Crystal & Space group & Case & Theory & Remark & Result & expt. \\
\hline
alpha-bismuth iron oxide & - & - & HSE06 & - & calculated smallest valence-to-conduction band gap at the same k-point 3.567 eV; directional harmonic mean hole mass ⟨1/m$_h$*⟩⁻¹ 1.728 mₑ; largest atomic spin magnetic moment 4.065 μ_B & ordered moment 3.9 μB (for Fe, give or take 0.2, including the spin that spreads onto neighbouring oxygen, at 5 K, by inelastic neutron scattering, on a single crystal) \\
Al8PAs5Sb2 & R3m & +0.5% biaxial strain in the (11-20) plane & HSE06 & - & calculated smallest valence-to-conduction band gap at the same k-point 1.446 eV; strain-induced change in total energy 0.406 meV atom⁻¹; average in-plane normal stress (+ tensile, − compressive) 0.746 GPa & - \\
HgCl2 & P-3m1 & - & LDA & - & calculated smallest valence-to-conduction band gap at the same k-point 1.968 eV & HgCl2 (Pnma): band gap 4.4 eV \\
hexagonal calcium monosulfide & P6$_3$/mmc & - & HSE12s & - & calculated smallest valence-to-conduction band gap at the same k-point 4.044 eV & CaS (Fm-3m): smallest direct gap 5.34 eV \\
monoclinic Mg$_2$Nb$_2$O$_7$ & C2/m & - & PBEsol & - & calculated smallest valence-to-conduction band gap at the same k-point 3.497 eV & - \\
monoclinic La$_2$Sc$_3$GaN$_6$ & Pm & on the lattice of Y2Sc3GaN6 & r2SCAN & - & calculated smallest valence-to-conduction band gap at the same k-point 0.352 eV & - \\
BaCdNH & P63mc & - & HSE06 & - & calculated smallest valence-to-conduction band gap at the same k-point 2.237 eV; median photon energy hν for optical transitions 5.246 eV & - \\
cubic tricesium hexafluoroscandate & Fm$\bar{3}$m & - & B1WC & - & calculated smallest valence-to-conduction band gap at the same k-point 8.268 eV & - \\
beta-plumbous oxide & Pbcm & +2.4% biaxial strain in the (100) plane & DD-RSH-CAM & - & calculated smallest valence-to-conduction band gap at the same k-point 3.640 eV & unstrained PbO (P4/nmm): smallest direct gap 2.84 eV (300 K, optical absorption) \\
monoclinic K$_2$TaNbO$_6$ & Cm & -1% uniaxial strain along [001] & GW (G₀W₀@r²SCAN) & - & calculated smallest valence-to-conduction band gap at the same k-point 3.815 eV & - \\
tetragonal ordered In$_{0.75}$Ga$_{0.25}$Sb & I$\bar{4}$2m & +2% uniaxial strain along [110] & HSEsol & doubtful: the gap is so narrow that the bands may be crossed or inverted & calculated smallest valence-to-conduction band gap at the same k-point 0.139 eV & - \\
hexagonal Cs$_4$K$_2$SbP & P$\bar{6}$m2 & -1% uniaxial strain along [0001] & HSE06 & - & calculated smallest valence-to-conduction band gap at the same k-point 0.861 eV; strain-induced change in total energy 0.274 meV atom⁻¹; uniaxial stress (tension positive) -0.189 GPa & - \\
cubic double perovskite Ba$_2$BiTaO$_6$ & - & at 5 GPa & HSE06 & - & calculated smallest valence-to-conduction band gap at the same k-point 3.593 eV; directional harmonic mean hole mass ⟨1/m$_h$*⟩⁻¹ 0.342 mₑ & Ba2BiTaO6 (R-3): band gap 3.2 eV (film, 40 nm, optical absorption) \\
LiNbRhGa & F-43m & - & r²SCAN0 & - & calculated smallest valence-to-conduction band gap at the same k-point 2.332 eV & - \\
BeCd3Te4 & I-42m & +1.12% shear strain between [100] and [001] & HSE06 & - & calculated smallest valence-to-conduction band gap at the same k-point 1.988 eV; strain-induced change in total energy 0.323 meV atom⁻¹; shear stress component 0.287 GPa & - \\
tetragonal carbon bisulfide & P4$_2$/mnm & - & LDA & - & calculated smallest valence-to-conduction band gap at the same k-point 2.463 eV & - \\